Computed values

formula, symmetry, case, expt., functional, remark, result
hexagonal BiSbS₄, No. 187, -, -, PBE+D3(BJ), -, energy of formation 0.0 eV per atom
orthorhombic InGaAl₄As₆, No. 21, +2.4% isotropic strain within the (001) plane, -, HSE06@PBE, -, computed band gap 1.6 eV
tetragonal ScInAlN₃, No. 107, -, -, DFT (PBEsol), doubtful, hole mass (harmonic mean over directions) 0.586 m_e
rock-salt TlBr, Fm-3m, -, TlBr (Pm-3m): volume = 31.52 Å³/atom (diffraction), DFT (PBEsol), -, volume 35 Å³ per atom
triclinic SeS (selenium monosulfide), No. 1, "P1 site ordering, fraction of unlike pairs = 33%", -, PET-MAD-S 1.6 (machine-learned potential), doubtful: it includes the strain energy of another functional's geometry, energy relative to the C2 order with 100% unlike pairs -23.13 meV/atom
monoclinic Mg₃Zn₅S₄Se₄, No. 6, "under uniaxial strain of +1.5% in the [010] direction, other dimensions fixed", -, HSE06@PBE, -, computed smallest direct gap 2.908 eV
marcasite-type iron diselenide, -, under uniaxial strain of +3% in the [001] direction, "unstrained FeSe2 (Pnnm): volume = 16.51 Å³/atom (148 K, diffraction)", MACE-MPA-0 (machine-learned potential), -, volume 17 Å³ per atom
Sn3Ge3N8, Pm, -, -, BLYP, -, computed band gap 0.8 eV
TiOsTe, F-43m, -, -, MACE-MPA-0 (machine-learned potential), -, bulk modulus 187 GPa
orthorhombic LaTiO₃ (lanthanum titanium trioxide), No. 62, constrained to the LaLuO₃ lattice, -, DFT-LDA, -, density of states within about 0.4 eV of the Fermi level 0.538 states/eV per atom
Nd2Ti2O5Se, P4/mmm, -, -, DFT (PBEsol), -, density of states within about 0.2 eV of the Fermi level 3.260 states/eV per atom; spin polarisation near the Fermi level 92.20 %; largest spin moment on one atom 3.237 μB
Mg5S2Se2Te, R3m, -, -, PET-OMat-S (machine-learned potential), -, bulk modulus 44 GPa
cubic Cd₄SnSiO₈, No. 216, -, -, PBE+D3(BJ), -, volume 13 Å³ per atom
cubic strontium zirconium oxide, -, +1% isotropic strain within the (111) plane, unstrained SrZrO3 (Pnma): volume = 13.79 Å³/atom (diffraction), MACE-MPA-0 (machine-learned potential), -, volume 15 Å³ per atom
rhombohedral Sr₂Hg₄CdIn, No. 166, under uniaxial strain of -0.8% in the [1-100] direction, -, DFT (PBEsol), -, "density of states within about 0.2 eV of the Fermi level 0.426 states/eV per atom; energy relative to the unstrained cell 0.133 meV/atom; uniaxial stress, positive in tension -0.303 GPa"
CsCl-type AgMg, -, -, "density = 6.07 g/cm³ (beta', single crystal, 200 K), a = 3.302 Å (diffraction)", r2SCAN meta-GGA, -, density 6.124 g/cm³; lattice constant a 3.297 Å; mean distance from the Mg site to its 8 nearest neighbours 2.855 Å